Calculated properties

Nb5TaAs2P4 in Imm2, +0.5% strain applied along the [001] axis | PBEsol | mean atomic volume 16.1 Å^3/atom
AlNbTi2C2 in P3m1, at 9 gigapascals | PBE | mean atomic volume 12.4 Å^3/atom
Be2Cd5S7 in R3m | PBEsol | mean atomic volume 21.6 Å^3/atom
InAlNSb in P3m1 | LDA | mean atomic volume 20.6 Å^3/atom
platinum ditelluride (PtTe2) in Pa-3 | PBEsol | mean atomic volume 24.4 Å^3/atom [experimental value: PtTe2 (P-3m1): volume = 24.43 Å³/atom (diffraction)]
FeY2NaO6 in R-3 | LDA | mean atomic volume 11.0 Å^3/atom
MoWO6 in Pmm2 | vdW-DF2 | mean atomic volume 14.9 Å^3/atom
Pb3Mg in Pm-3m | PBE | mean atomic volume 29.3 Å^3/atom
AgCu3O2 in Cmce, +2% biaxial strain in the (001) plane | r2SCAN | mean atomic volume 14.2 Å^3/atom
Cs4SnPbCl12 in P4/mmm | PBE | mean atomic volume 34.8 Å^3/atom
Mg4SSeTe2 in Pm, Pm order with 62% unlike pairs | PBEsol | mean atomic volume 28.5 Å^3/atom
zincblende cadmium oxide | PBE | mean atomic volume 16.8 Å^3/atom [experimental value: CdO (Fm-3m): volume = 12.94 Å³/atom (diffraction)]
Ti3GeO8 in Cmmm | PBEsol | mean atomic volume 10.1 Å^3/atom
Ga3ScCdMgO8 in R3m | SevenNet-l3i5 (machine-learned potential) | mean atomic volume 11.8 Å^3/atom
HfZrO4 in P-4m2 | RPBE | mean atomic volume 11.7 Å^3/atom
Ga3P2As in P3m1 | PBEsol+D3(BJ) | mean atomic volume 20.9 Å^3/atom
anti-Ruddlesden-Popper Sr4P2O in I4/mmm | r2SCAN | mean atomic volume 26.5 Å^3/atom
AgYSTe in Pmm2 | LDA | mean atomic volume 23.8 Å^3/atom
CrBaSb2 in I4/mmm, at 4.5 gigapascals | PBEsol | mean atomic volume 26.4 Å^3/atom
PtTiSi2 in Pmn2_1 | PET-OMAD-S (machine-learned potential) | mean atomic volume 14.1 Å^3/atom
Ga4PAs3 in P-4m2 | AM05 | mean atomic volume 22.1 Å^3/atom
W3MoO12 in Cm, +1.2% uniaxial strain along [100] | PET-OMat-S (machine-learned potential) | mean atomic volume 14.4 Å^3/atom
BaZr3O6 in R32, at 5 GPa | LDA | mean atomic volume 12.9 Å^3/atom
Na6CTe in P-6m2 | PBEsol | mean atomic volume 24.9 Å^3/atom